crystal  space group  case  theory  G0W0-corrected r2SCAN minimum direct band gap [eV]  ΔE_g (direct minus fundamental, G0W0 from r²SCAN) [eV]  experiment
KSbP2S6  P2_1, monoclinic  start: r²SCAN  G0W0@r²SCAN  3.67  0.09  optical gap 2.9 eV (give or take 0.1, at room temperature, by diffuse reflectance, on a powder)